Simulation summary

1. pyrite-type RuO2: HSEsol calculated energy band gap 0.00 eV; vs experiment: RuO2 (rutile, P42/mnm): band gap 0 eV (metallic, no gap)
2. MgF2 [Imma], started as C2/m: r2SCAN meta-GGA (remark: doubtful: it includes the strain energy of another functional's geometry) formation energy per atom -3.66 eV per atom; vs experiment: MgF2 (sellaite, P42/mnm): formation enthalpy -1124.2 kJ/mol, or -3.8839 eV/atom (298.15 K)
3. SrFeCO2 [P4/mmm]: DFT (PBE) density of electronic states g(E) within roughly 0.2 eV on either side of the Fermi level 0.348 states/eV per atom, spin polarisation near the Fermi level -0.75 %, max. atomic spin moment m_s 2.162 μB
4. Dy4Mn2Ga5 [P2/m]: DFT (PBE) cell volume per atom 21.0 A^3/atom
5. PbSi5N8 [R-3m, #166], +3% (0001) biaxial strain: DFT (PBEsol) wavenumber of the lowest-lying optical phonon at the Brillouin zone centre (negative if imaginary) 118.9 cm^-1
6. Al2CuPtRu2 [P4mm, #99]: DFT (PBE) (remark: not the ground state) density of electronic states g(E) within roughly 0.2 eV on either side of the Fermi level 0.589 states/eV per atom, spin polarisation near the Fermi level -1.88 %, max. atomic spin moment m_s 1.204 μB
7. rock-salt CaS [Fm-3m, #225], +1.5% equibiaxial strain in (001), other strain components zero: PBE0 calculated min. direct gap 5.077 eV; vs experiment: unstrained CaS (NaCl type, Fm-3m): smallest direct gap 5.34 eV (single crystal, 2 K, direct gap at X point)
8. HfSe [P-6m2, #187], at the lattice parameters of HfS: r2SCAN meta-GGA wavenumber of the lowest-lying optical phonon at the Brillouin zone centre (negative if imaginary) 261.4 cm^-1
9. NiPt2CoGe4 [Pm, #6], ε_[100] = +1.6%, uniaxial: vdW-DF-C09 density of electronic states g(E) within roughly 0.2 eV on either side of the Fermi level 0.358 states/eV per atom, strain energy per atom 1.044 meV/atom, stress along the uniaxial loading direction (positive for tension) 1.569 GPa
10. Sc2S2Se [I-4m2, #119], at p = 1.5 GPa: GW (G0W0 from PBE) (remark: doubtful: the step to a band edge, which was taken from another method's bands, may not hold here) calculated min. direct gap 1.557 eV
11. tetragonal Cu2BaS2: RPBE cell volume per atom 20.4 A^3/atom; vs experiment: Cu2BaS2 (Pnma): volume 19.51 Å³/atom (diffraction)
12. Zn4MgO5 [C2/m, #12], ε_[001] = +2.25%, uniaxial: r2SCAN meta-GGA lattice parameter a 9.990 Å, cell parameter along the b axis 2.995 Å, lattice constant c 7.535 Å, density 6.236 g/cm^3, mean distance to the closest neighbouring atom 2.123 Å, min. O–1NN distance 2.113 Å
13. Lu2MgS4 [I-42d, #122]: PW91 (remark: doubtful: it includes the strain energy of another functional's geometry) total energy with respect to the I41/amd structure 133.5 meV/atom
14. Nb4TaN5 [C2/m, #12]: PET-OMat-S (machine-learned potential) formation energy per atom -0.95 eV per atom
15. TiSiC2 [Cm], Pm order with 50% unlike pairs: DFT (PBEsol) cell volume per atom 11.6 A^3/atom
16. TaGeC2 [P63mc, #186]: DFT (PBEsol) density of electronic states g(E) within roughly 0.2 eV on either side of the Fermi level 0.293 states/eV per atom